Simulation summary

Q: What does r2SCAN+rVV10 give for TlYTe₄ (P4/nbm)?
A: The heat of formation is -0.82 eV per atom.

Task: estimate the DFT (r2SCAN) result for Ga2Rh4O9 (P-3c1) (temperature: 300).
Answer: largest eigenvalue of κ_lat (r2SCAN, phonon BTE, T = 300 K) 26.49 W/mK, r2SCAN-BTE orientationally averaged lattice thermal conductivity at 300 K in the isotopically pure limit 25.40 W/mK, fractional four-phonon contribution to the inverse lifetime of heat-carrying phonons at 300 K from Boltzmann transport theory at the r2SCAN level 3.2 %, Λ50 at 300 K (phonon BTE, r2SCAN) 159.1 nm, κ_lat along the a axis at 300 K from the phonon Boltzmann equation in r2SCAN 26.49 W/mK and κ_lat,b (300 K, BTE, r2SCAN) 26.49 W/mK

Q: What does DFT (r2SCAN) give for Cs₂PbGe (I-4c2)?
A: The B0 is 12 GPa.

In experiments on HgTe (F-43m), the density is 8.17 g/cm³ and the cohesive energy is 1.6 eV per atom (298 K).
Task: estimate the r2SCAN+rVV10 result for HgTe (Pa-3).
Answer: D_calc 8.70 g/cm³, energy relative to competing phases 43 meV/atom, cohesive energy Ec 1.74 eV per atom and density of states at the Fermi level 0.01 per eV per atom

Q: What does r2SCAN+U give for CdVO₃ (P-1)?
A: The D_calc is 6.03 g/cm³ and the energy relative to competing phases is 20 meV/atom.

Q: What does an independent-particle absorption spectrum (r2SCAN, shifted to HSE06's gap) give for Li₂₄B₃As₃(PO₄)₈ (P321)?
A: The computed optical absorption edge minus bandgap is 0.00 eV, the 589 nm birefringence is 0.329 and the refractive index at 589 nm is 1.87.

Task: estimate the r2SCAN+U result for MgMnVF₆ (P4₂nm).
Answer: mean atomic volume 12.2 Å^3/atom

Task: estimate the r2SCAN+rVV10 result for MoBS₃ (P-3m1).
Answer: mean atomic volume 16.3 Å^3/atom

Task: estimate the DFT-PBEsol result for the (11-23) surface of BiAsSe2 (R-3m).
Answer: surface formation energy 0.15 J/m2

Task: estimate the DFT (r2SCAN) result for RuIr2ZnGa2Ge2 (Pnna).
Answer: modulus of rigidity (G) 86 GPa and E-modulus 222 GPa

Task: estimate the DFT (r2SCAN) result for Ti₂Ta₂O₉ (P2/m).
Answer: D_calc 6.05 g/cm³, energy relative to competing phases 17 meV/atom and cohesive energy Ec 7.09 eV per atom

Q: What does r2SCANh give for Tl₂BaO₄ (I4/m)?
A: The computed band gap Eg is 1.74 eV.

Q: What does r2SCAN, from the Fermi surface give for L12 Cu₃Zn?
A: The average unscreened plasma frequency is 9.14 eV.

Task: estimate the DFT (r2SCAN) result for MgSc4N4 (I4/mmm).
Answer: heat of formation -1.86 eV per atom

Q: What does r2SCAN+rVV10 give for Mg2SnO4 (Cmmm)?
A: The heat of formation is -2.45 eV per atom.

As measured, CuAuZn2 (Fm-3m) has a volume of 14.26 Å³/atom (diffraction).
Q: What does DFT (r2SCAN) give for Heusler CuAuZn₂?
A: The mean atomic volume is 14.1 Å^3/atom.

Task: estimate the r2SCAN+DMFT at 600 K with no U on the anions and a fixed double counting result for KFe₂Al₃Te₂ (P2/c) (double counting: fixed, bands: r2scan, kelvin: 600, wavelength: 5000).
Answer: paramagnetic gap from the DMFT optics calculation 0.0 eV, reflectivity at 5000 nm (DMFT) 64 %, DMFT absorption coefficient at 5000 nm 13.4 per μm, ∫σ_DMFT(ω)dω/∫σ_band(ω)dω for ħω below 0.5 eV 71 %, DMFT solar absorptance of a flat surface 68 % and light transmittance τv (metal film, thickness 10 nm, DMFT) 57 %

Task: estimate the DFT (r2SCAN) result for the (210) surface of TiSn5O12 (P-421m).
Answer: surface formation energy 1.52 J/m2

Task: estimate the r2SCAN+rVV10 result for K₅Au(CN)₄ (R3m).
Answer: heat of formation -0.34 eV per atom

Task: estimate the the bands' velocities (r2SCAN, with PBEsol's spin-orbit correction) result for La2AsTe (R-3m) (spin-orbit: if heavy).
Answer: plasma energy ħω_p (r2SCAN) 3.55 eV

Q: What does DFT-PBEsol give for Co₃BeSi₄ (P4/mmm) (remark: the magnetic order is undecided)?
A: The largest local moment is 0.16 μ_B, the Js is 0.02 T, the abs(P(EF)) is 6 % and the energy advantage of parallel spin alignment over the best alternative arrangement is 0.0 meV per magnetic atom.

Q: What does DFT (r2SCAN) give for Cs2TlCuVTe4 (Pna21) (remark: without scattering by spins)?
A: The κ_lat along the a axis at 300 K from the phonon Boltzmann equation in r2SCAN is 0.20 W/mK, the κ_lat,b (300 K, BTE, r2SCAN) is 0.20 W/mK, the c-axis κ_lat at 300 K from first-principles Boltzmann transport (r²SCAN) is 0.37 W/mK, the r2SCAN-BTE orientationally averaged lattice thermal conductivity at 300 K in the isotopically pure limit is 0.26 W/mK and the largest eigenvalue of κ_lat (r2SCAN, phonon BTE, T = 300 K) is 0.37 W/mK.

Task: estimate the r2SCAN+U result for ordered W₀.₅Mo₀.₅O₃ (Fm-3m).
Answer: B0 239 GPa

Task: estimate the r2SCAN+rVV10 result for La2O2(O2) (Immm).
Answer: D_calc 5.80 g/cm³ and cohesive energy Ec 6.42 eV per atom